Computed values

Within DFT (LDA), Cs$_{2}$HgBr in Cmcm (remark: doubtful) is found to have a N(E) within ~0.2 eV of E$_{F}$ of 0.399 states/eV per atom.
Within EAM (force field), ZrTaMo$_{3}$ in Fmm2 is found to have a mean atomic volume of 17.1 Å³/atom.
Within PBEsol+DMFT, ZrNbGe$_{2}$Sb$_{2}$ in P4mm (-1% (001) biaxial strain) is found to have a largest local d moment surviving at long times in the paramagnet of 0.086 Bohr magnetons, a largest instantaneous d-shell magnetic moment of 1.732 Bohr magnetons and a quasi-particle mass in units of the bare band mass of 1.037.
Within hybrid DFT (HSE06), Mo3ZrSe8 in P-3m1 (on the lattice of Hf3ZrSe8) is found to have a magnetization M of 0.50 μ_B/atom.
InGaN2 in P3m1 was studied in vdW-DF-C09, where its theoretical band gap equals 0.24 eV. When In0.5Ga0.5N (alloy, wurtzite, P63mc) is measured, the band gap is 1.75 eV (film, 295 K, optical absorption).
Ta$_{2}$Nb$_{2}$V$_{2}$AsP$_{5}$ in Cm was studied in DFT (r2SCAN), where its N(E) within ~0.4 eV of E$_{F}$ equals 0.301 states/eV per atom and its energy of mixing ΔE$_{mix}$ (reference states: Ta$_{2}$Nb$_{4}$AsP$_{5}$ and Ta$_{2}$V$_{4}$AsP$_{5}$, both in space group Cm) equals 14.99 meV atom⁻¹.
Within hybrid DFT (HSE06), Ag$_{2}$P$_{2}$O$_{7}$ in C2/m (shear strain of +2.25% between the [001] and [010] directions) is found to have a theoretical direct gap E$_{g}$,dir of 0.722 eV, a strain energy of 0.816 meV atom⁻¹ and a tangential stress of 0.894 GPa.
Within hybrid DFT (HSE06), Pb$_{3}$GeSi$_{10}$ in R3m is found to have a theoretical band gap of 0.00 eV.
β-Y$_{2}$Si$_{2}$O$_{7}$ was studied in HSE06+BSE, where its n$_{BSE}$(589 nm) equals 1.848. Measurements on Y2Si2O7 (phase not stated) find a refractive index of 1.738 (at 589 nm, middle principal value).
ScIr$_{3}$B$_{2}$ in P6/mmm was studied in DFT (r2SCAN), where its N(E) within ~0.4 eV of E$_{F}$ equals 0.394 states/eV per atom.
Ga$_{2}$AsSb in Cm (uniaxial strain ∥ [100]: -3%) was studied in r²SCAN+D4, where its strain energy equals 8.717 meV atom⁻¹ and its axial stress under uniaxial loading (tensile positive) equals -3.683 GPa.
MgAg2SiS4 in I-4 was studied in DFT-PBEsol, where its bulk modulus B equals 67 GPa.
Within r²SCAN+D3(BJ), Hf$_{3}$Zr$_{2}$S$_{6}$Se$_{4}$ in P3m1 is found to have a mean atomic volume of 23.6 Å³/atom.
Within DFT (r2SCAN), BNbO$_{4}$ in F-43m is found to have a lattice parameter a of 7.597 Å, a ρ of 2.541 g/cm3 and a ⟨d$_{NN}$⟩ of 1.521 Å. Measurements on BNbO4 (zircon type, I41/amd) find a density of 5.27 g/cm³ (X-ray density).
Within r²SCAN+rVV10, Ba2AlNbO6 in Fm-3m is found to have a mean atomic volume of 12.6 Å³/atom.
CaGa2Se4 in I422 was studied in DFT-PBEsol, where its ΔE$_{f}$ equals -0.97 eV per atom.
Within DFT (r2SCAN), LaAsO$_{4}$ in I4$_{1}$/amd is found to have a ρ of 5.130 g/cm3, a ⟨d$_{NN}$⟩ of 1.820 Å, a lattice parameter a of 7.401 Å, a c of 6.567 Å and a mean bond length between the La site and its 8 nearest neighbours of 2.514 Å.
InSb$_{3}$N$_{2}$As$_{2}$ in P3m1 was studied in hybrid DFT (HSE06), where its mean atomic volume equals 28.4 Å³/atom.
Within MACE-MPA-0 (machine-learned potential), Zr$_{4}$ZnSnC$_{2}$ in P-6m2 is found to have a G$_{VRH}$ of 67.63 GPa, a VRH-averaged elastic modulus E of 170.6 GPa, an elastic modulus C$_{11}$ of 240.7 GPa, an elastic modulus C$_{12}$ of 97.14 GPa, an elastic modulus C$_{13}$ of 61.81 GPa and an elastic modulus C$_{33}$ of 173.0 GPa.
Within DFT-PBEsol, Cd$_{2}$Mg$_{2}$S$_{3}$Se in R3m is found to have an average electron effective mass of 0.18 mₑ.
Within DFT-PBEsol, SrAs$_{2}$SeS$_{3}$ in P1 (remark: doubtful: it relaxed to a cell whose proportions differ from the given one's by over 8%) is found to have a bulk modulus B of 20 GPa.
Within DFT-PBEsol, Cd$_{3}$Mg$_{3}$S$_{4}$Te$_{2}$ in P3m1 (remark: doubtful) is found to have a mean κ$_{lat}$ (T = 300 K) of 4.656 W/(m K), a c-axis lattice thermal conductivity at 300 K of 3.094 W/(m K) and an average lattice thermal conductivity of the isotopically pure crystal at 300 K of 4.777 W/(m K).
Within rVV10, LiO2Cl in Cmcm (at 3 GPa) (remark: without LO-TO splitting) is found to have an ω$_{max}$(Γ) of 778 1/cm.
Within DFT (r2SCAN), AlBN$_{2}$ in P-4m2 (+1.5% (110) biaxial strain) is found to have a lattice strain Δd/d$_{0}$ of the (110) planes of -1.358 %.
Sc$_{2}$ZnO$_{4}$ in R3m (at a pressure of 12 GPa) was studied in AM05, where its theoretical band gap equals 2.72 eV.
MnN in I4/mmm was studied in PBEsol+DMFT, where its largest local d moment surviving at long times in the paramagnet equals 3.267 Bohr magnetons and its largest instantaneous d-shell magnetic moment equals 3.523 Bohr magnetons.
La$_{2}$TaVO$_{8}$ in I-4m2 was studied in hybrid DFT (HSE06) (remark: doubtful: it includes the strain energy of another functional's geometry), where its energy of mixing ΔE$_{mix}$ (reference states: LaVO$_{4}$ and LaTaO$_{4}$, both in space group I41/amd) equals 2.446 meV atom⁻¹.
Within DFT-PBEsol, AuZnIn in F-43m is found to have a bulk modulus B of 87 GPa.
rutile GeO2 in P42/mnm (+5.4% shear strain between [001] and [100]) was studied in DFT-PBEsol, where its theoretical direct gap E$_{g}$,dir equals 1.550 eV. In experiments on unstrained GeO2 (rutile, P42/mnm), the band gap is 4.6 eV.
Within PET-OMat-S (machine-learned potential), MgSe$_{2}$ in R-3m (+3.6% (0001) biaxial strain) (remark: without LO-TO splitting) is found to have an ω$_{max}$(Γ) of 264 1/cm.
Within PBEsol+U+SOC, EuRuIrGe2 in F222 is found to have a magnetization M of 1.40 μ_B/atom.
Zr$_{2}$VAl$_{3}$ in R-3m was studied in PBEsol+DMFT, where its largest local d moment surviving at long times in the paramagnet equals 0.937 Bohr magnetons, its largest instantaneous d-shell magnetic moment equals 2.144 Bohr magnetons and its quasi-particle mass in units of the bare band mass equals 1.435.